Simulation summary

Task: estimate the MACE-MPA-0 (machine-learned potential) result for rhombohedral AuAlO$_{2}$ in R$\bar{3}$m.
Answer: V/N 11.5 Å³/atom

Task: estimate the GGA-PBEsol result for RhCoAl2 in P4/mmm.
Answer: density 7.266 g/cm³, average nearest-neighbour interatomic distance 2.499 Å, unit-cell edge length a 2.918 Å, cell length c 5.793 Å and mean bond length between the Rh site and its 8 nearest neighbours 2.566 Å

Q: What does rSCAN give for a sheet of TiSnSe$_{4}$ (-1% biaxial strain in its plane)?
A: The vacuum work function is 5.81 eV.

Task: estimate the RPBE result for monoclinic MnReS$_{4}$ in P2/m (remark: doubtful: it includes the strain energy of another functional's geometry).
Answer: E$_{f}$ -0.25 eV per atom

Q: What does PBEsol+D3(BJ) give for orthorhombic SbSeI in Pnma (+0.5% uniaxial strain along [100]) (remark: doubtful)?
A: The directionally averaged hole effective mass (harmonic mean) is 0.604 m₀.

Task: estimate the LDA result for tetragonal SrTaO$_{2}$Se in P4/mmm.
Answer: DOS within ~0.2 eV of E$_{F}$ 0.308 states/eV per atom

Q: What does GGA-PBEsol give for LiMgNdHg in F-43m (remark: not the ground state)?
A: The magnetic moment per atom is 0.97 Bohr magnetons per atom.

When ZnGeN2 (Pna21) is measured, the band gap is 3.2 eV (powder, diffuse reflectance at room temperature).
Q: What does HSE06@PBE give for orthorhombic ZnGeN$_{2}$ in Pna2$_{1}$?
A: The computed bandgap energy is 3.27 eV.

Task: estimate the GGA-PBE result for monoclinic Li$_{2}$AgCl$_{3}$ in C2/m.
Answer: effective mass of electrons 0.45 m₀

Q: What does GGA-PBE give for trigonal CaMn$_{2}$Sb$_{2}$ in P$\bar{3}$m1?
A: The V/N is 25.7 Å³/atom.

Q: What does vdW-DF-C09 give for tetragonal NaLaVO$_{4}$ in I4mm (+5.4% shear strain between [001] and [100])?
A: The magnetic moment per atom is 0.11 Bohr magnetons per atom.

Q: What does GGA-PBEsol give for rhombohedral MgCdSSe in R3m (-2.4% uniaxial strain along [0001])?
A: The computed min. direct gap is 1.512 eV.

Measurements on unstrained YNbO4 (C2/c) find a volume of 12.36 Å³/atom (diffraction).
Task: estimate the MACE-MPA-0 (machine-learned potential) result for tetragonal YNbO$_{4}$ in I$\bar{4}$m2 (+1.2% biaxial strain in the (100) plane).
Answer: V/N 15.6 Å³/atom

Q: What does LDA give for hexagonal Nb$_{2}$MoN$_{3}$ in P$\bar{6}$m2?
A: The DOS within ~0.4 eV of E$_{F}$ is 0.373 states/eV per atom.

Task: estimate the GGA-PBE result for orthorhombic Fe$_{4}$PtNi$_{3}$ in Cmmm (+2% uniaxial strain along [010]).
Answer: DOS within ~0.2 eV of E$_{F}$ 0.630 states/eV per atom, DOS spin polarization near E$_{F}$ -46.04 %, largest local spin magnetic moment μ$_{spin}$ 2.727 μ_B, E(ε) − E(0) 3.061 meV per atom and uniaxial stress (tension positive) 4.040 GPa

Task: estimate the HSE06@PBE result for orthorhombic CdHgPBr in Pmm2 (+1.5% uniaxial strain along [010]).
Answer: computed min. direct gap 1.826 eV

Q: What does PBE0 give for tetragonal ordered Cd$_{0.5}$Zn$_{0.5}$S in P$\bar{4}$m2?
A: The computed bandgap energy is 3.35 eV.

Task: estimate the GGA-PBEsol result for monoclinic SrC$_{2}$N$_{2}$S$_{2}$ in C2/c (-0.8% uniaxial strain along [010]).
Answer: computed min. direct gap 3.732 eV

Task: estimate the GGA-PBEsol result for orthorhombic Al$_{8}$AsPSb$_{6}$ in Amm2 (+1.8% shear strain between [001] and [100]).
Answer: effective mass of electrons 0.18 m₀

Q: What does HSE06@PBE give for rhombohedral LaAgO$_{2}$ in R$\bar{3}$m?
A: The computed min. direct gap is 4.434 eV.

Q: What does MACE-MPA-0 (machine-learned potential) give for rhombohedral ordered Mg$_{0.4}$Zn$_{0.6}$O in R3m?
A: The E$_{f}$ is -2.04 eV per atom.

Q: What does MACE-MPA-0 (machine-learned potential) give for trigonal AgInOS in P3m1 (remark: doubtful: it relaxed to a cell whose proportions differ from the given one's by over 8%)?
A: The lowest zone-center optical phonon frequency (negative if imaginary) is 15.78 1/cm.

Q: What does GGA-PBEsol give for tetragonal Mn$_{2}$Ir$_{3}$Cu$_{3}$ in P$\bar{4}$m2 (at 15 GPa)?
A: The unit-cell edge length a is 3.633 Å, the cell length c is 7.273 Å, the density is 15.18 g/cm³, the average nearest-neighbour interatomic distance is 2.537 Å and the mean bond length between the Mn site and its 12 nearest neighbours is 2.570 Å.

Q: What does GGA-PBE give for tetragonal Ni$_{3}$Zn$_{2}$Al in P4/mmm (-1.2% uniaxial strain along [110])?
A: The V/N is 12.1 Å³/atom.